DFT results

Formula & Space group & Theory & Remark & Computed energy band gap [eV] & experiment \\
\hline
Cs$_2$LiLuI$_6$ & Fm$\bar{3}$m & HSE06 & - & 4.3 & - \\
Be$_2$BO$_2$N & P3m1 & PBE & - & 3.3 & - \\
CsCa$_3$I$_6$ & P$\bar{1}$ & HSE06 & - & 1.9 & - \\
V$_5$C$_4$ & I4/m & r²SCAN & - & 0.0 & - \\
NbGaSb & P4/nmm & r²SCAN & - & 0.0 & - \\
Na$_4$LiAu$_3$O$_4$ & Pmn2$_1$ & DD-r2SCANH with spin-orbit coupling & - & 3.2 & - \\
orthorhombic LiGaSe$_2$ & - & HSE06 & - & 3.3 & band gap = 3.13 eV (295 K, optical transmittance) \\
TiAs$_2$S$_5$ & C2 & HSE06 & - & 0.7 & - \\
hexagonal Y$_2$O$_2$S & - & GW (G₀W₀@r2SCAN) & - & 4.8 & band gap = 4.7 eV \\
GdF3 & Pnma & r²SCAN & - & 6.3 & GdF3 (Pnma): band gap = 11.0 eV (film) \\
YBiTe$_3$ & R3m & HSE06 & - & 1.3 & - \\
RaZn$_2$As$_2$ & I4/mmm & HSE06 & - & 0.5 & - \\
FeCoP$_3$S & P2$_1$ & HSE06 & - & 1.4 & - \\
MnGeO$_3$ ilmenite & - & r²SCAN & - & 2.1 & - \\
Cs2NiAs2 & Immm & HSE06 & - & 0.0 & - \\
Cs2TlCuF6 & Cmmm & r²SCAN & - & 0.7 & - \\
MnCr2O6 & Pnnm & r²SCAN & - & 0.0 & - \\
AgBi$_2$S$_3$Cl & P2$_1$/m & r²SCAN & - & 1.0 & - \\
double perovskite Ba$_2$DySbO$_6$ & - & PBE & 4f levels left out & 3.5 & band gap = 4.52 eV (UV-Vis reflectance) \\
PaPt2 & I4/mmm & r²SCAN & - & 0.0 & - \\
Ag2TeSe2S & Cc & DD-r2SCANH with spin-orbit coupling & - & 1.7 & - \\
Cu$_3$Se$_2$S$_6$ & R$\bar{3}$ & r2SCAN+rVV10 & - & 0.0 & - \\
calciborite (CaB2O4) & Pccn & HSE06 & - & 7.9 & - \\
Te$_8$IBr & P1 & r2SCAN+rVV10 & - & 0.7 & - \\